Calculated properties

Within r²SCAN, the Fe-Ni-Al compound FeNi$_9$Al$_2$ [No. 164] is found to have a mean atomic volume of 10.9 Å³/atom.
platinum tin oxide (PtSnO) [No. 2] was studied in r2SCAN+rVV10, where its mean atomic volume equals 15.1 Å³/atom.
the Mg-Hf-Zn compound MgHfZn$_2$ [No. 63] was studied in r²SCAN, where its mean atomic volume equals 18.0 Å³/atom.
Within r2SCAN+rVV10, AcAgPo$_2$ [No. 166] is found to have a mean atomic volume of 35.1 Å³/atom.
Within r2SCAN+U, nickel molybdenum oxide (Ni$_2$MoO$_5$) [No. 2] is found to have a mean atomic volume of 10.8 Å³/atom.
Within HSE, K$_8$SrCaW$_4$ReO$_{20}$(AsO$_4$) [No. 1] (NM calculation) is found to have a mean atomic volume of 19.5 Å³/atom.
Within r²SCAN, Ta2CoB2 [Immm] is found to have a mean atomic volume of 10.9 Å³/atom.
Ge$_2$SiP$_4$ [No. 164] was studied in r2SCAN+rVV10, where its mean atomic volume equals 19.6 Å³/atom.
GeTaWS$_7$ [No. 10] was studied in r2SCAN+rVV10, where its mean atomic volume equals 20.7 Å³/atom.
zinc indium chromium sulfide (Zn$_2$InCrS$_5$) [No. 156] was studied in r2SCAN+rVV10, where its mean atomic volume equals 19.8 Å³/atom.
Within r2SCAN+D4, the Y-Ir-Au-Bi compound Y$_2$IrAuBi$_2$ [No. 115] is found to have a mean atomic volume of 25.3 Å³/atom.
Within r2SCAN+rVV10, nickel gallium aluminum sulfide (Ni$_2$GaAlS$_5$) [No. 156] is found to have a mean atomic volume of 18.0 Å³/atom.
sodium iron phosphide (NaFe$_6$P$_4$) [No. 187] was studied in r²SCAN, where its mean atomic volume equals 12.4 Å³/atom.
Cs$_4$LiMgFe$_2$(CN)$_{12}$ [No. 166] was studied in r²SCAN, where its mean atomic volume equals 17.9 Å³/atom.
Hf2Ni6Ga5 [Pm-3] was studied in r²SCAN, where its mean atomic volume equals 13.3 Å³/atom.
lithium manganese vanadium oxide (LiMnVO$_4$) [No. 62] was studied in r2SCAN+U+rVV10, where its mean atomic volume equals 11.3 Å³/atom. In the lab, LiMnVO4 (Cmcm) shows a volume of 11.45 Å³/atom (297 K, diffraction).